Calculations on BaSrTi₂O₆ [Fm3̄m, No. 225] (uniaxially strained by +1% along [110]) with PBE yield a volume per atom of 12.7 Å3/atom.
With r²SCAN, we obtain for HfTiB₄ [P6/mmm, No. 191] (uniaxially strained by +1.2% along [0001]) a density of electronic states g(E) within roughly 0.2 eV on either side of the Fermi level of 0.117 states/eV per atom, an E_strain of 1.637 meV/atom and an applied uniaxial stress (σ > 0 for tension) of 4.939 GPa.
With PET-OMat-S (machine-learned potential), we obtain for Ir₂RuPtSi₈ [Pmm2, No. 25] an incompressibility of 175 GPa.
Calculations on Cu₂CdSnO₄ [P3̄m1, No. 164] with PBEsol yield an a-axis length of 3.411 Å, a c-axis length of 11.49 Å, a mass per unit volume of 6.055 g/cm³, a mean distance to the closest neighbouring atom of 1.900 Å, a shortest Cd nearest-neighbour distance of 2.269 Å and a distance from Cd to its farthest first-shell neighbor of 2.269 Å.
With r²SCAN, we obtain for KBa₄V₃O₁₂ [Im3̄m, No. 229] a highest spin magnetic moment among all atomic sites of 0.000 Bohr magnetons.
With r2SCAN+D3(BJ), we obtain for Zn6S3SeTe2 [P3m1] (remark: doubtful: it includes the strain energy of another functional's geometry) a formation energy per atom of -0.74 eV per atom.
Calculations on an isolated sheet of Cu₃GeSe₄ with SevenNet-0 (machine-learned potential) yield a formation energy per atom of 0.06 eV per atom.
With r²SCAN, we obtain for monoclinic NiWO₄ (spin-unpolarized) an a-axis length of 4.515 Å, a unit cell dimension b of 5.586 Å, a c-axis length of 4.898 Å, a mass per unit volume of 8.241 g/cm³ and a mean distance to the closest neighbouring atom of 1.887 Å. When NiWO4 (monoclinic wolframite, P2/c) is measured, a = 4.599, c = 4.907 Å (diffraction, on the paper's own axes).
With mBJ, we obtain for Pb₂BiNbO₆ [Amm2, No. 38] ((010) biaxial strain, ε = -1%) an electron band mass of 0.77 m0.
Calculations on Sc2YN3 [P-3m1] with LDA yield a density of electronic states g(E) within roughly 0.2 eV on either side of the Fermi level of 0.031 states/eV per atom.
Calculations on CsHfF₃ [Pm3̄m, No. 221] with r²SCAN yield a volume per atom of 17.1 Å3/atom.
With PBE+D3(BJ), we obtain for WSnS₂Se₂ [Cm, No. 8] a formation energy per atom of -0.31 eV per atom.